{"compound": "PtAu2Zn", "space_group": "I-4m2, No. 119", "method": "PBEsol", "computed band-gap energy [eV]": 0.00}
{"compound": "BeMn4Se2Te3", "space_group": "Cm, No. 8", "method": "PBEsol", "remark": "not the ground state", "V/N [A^3/atom]": 26.1}
{"compound": "Nb4ZnSiC2", "space_group": "P-6m2, No. 187", "method": "LDA", "V/N [A^3/atom]": 13.9}
{"compound": "fluorite CeO2", "system": "[001] axis strained uniaxially by -0.75%", "method": "PET-OMat-S+D3(BJ) (machine-learned potential)", "isotropic average of the lattice thermal conductivity tensor at 300 K [W m-1 K-1]": 15.26, "phonon thermal conductivity κph in the plane normal to c at 300 K [W m-1 K-1]": 14.56, "κL along the c axis at 300 K [W m-1 K-1]": 16.65, "mean κ_lat of the monoisotopic crystal at T = 300 K [W m-1 K-1]": 15.28, "measured": "unstrained CeO2 (Fm-3m): thermal conductivity 11.5 W/(m K) (ceramic, 310.9 K, bulk density 6.20 g/cm3), thermal conductivity 11.7 W/(m K) (320 K), thermal conductivity 12.1 W/(m K) (typical insulator ceramic)"}
{"compound": "Cd5HgTe6", "space_group": "P31m, No. 157", "method": "Stillinger-Weber (force field)", "lowest zone-center optical phonon frequency (negative if imaginary) [1/cm]": 49.94}
{"compound": "BaNi3Ga2", "space_group": "P6/mmm, No. 191", "method": "MACE-MPA-0 (machine-learned potential)", "formation energy from the elements [eV per atom]": -0.28}
{"compound": "PdGe", "space_group": "P213, No. 198", "method": "optB88-vdW", "remark": "without LO-TO splitting", "highest-frequency Γ mode without LO–TO splitting [1/cm]": 162}
{"compound": "BaIn2", "space_group": "Imma", "method": "PBEsol", "formation energy from the elements [eV per atom]": -0.54}
{"compound": "TeO2", "space_group": "Fdd2, No. 43", "system": "under biaxial strain of +2% in the (001) plane", "method": "PBEsol", "lowest zone-center optical phonon frequency (negative if imaginary) [1/cm]": 135.8, "relative permittivity εr (electronic contribution, averaged over directions)": 5.067, "static refractive index n(0) averaged over directions": 2.251, "measured": "unstrained TeO2 (P41212): refractive index 2.26 (at 633 nm); unstrained TeO2 (alpha, tetragonal paratellurite, P41212): electronic permittivity 5.38 (single crystal, along c, 300 K, FT-IR reflectance)"}
{"compound": "CaAuAs", "space_group": "P-6m2, No. 187", "system": "+4.5% uniaxial deformation along [1-100], cell otherwise fixed", "method": "r2SCAN", "DOS within ~0.2 eV of EF [states/eV per atom]": 0.207, "average Fermi velocity [10⁵ m/s]": 3.906, "elastic strain energy [meV per atom]": 18.58, "axial stress under uniaxial loading (tensile positive) [GPa]": 5.489}
{"compound": "Zn8SnGe3O16", "space_group": "Cm", "method": "r2SCAN", "V/N [A^3/atom]": 10.8}
{"compound": "InMoO4F", "space_group": "C2/m, No. 12", "system": "[001] axis strained uniaxially by +1.5%", "method": "r²SCAN+rVV10", "remark": "doubtful: it relaxed to a cell whose proportions differ from the given one's by over 8%", "computed Eg (direct) [eV]": 4.453}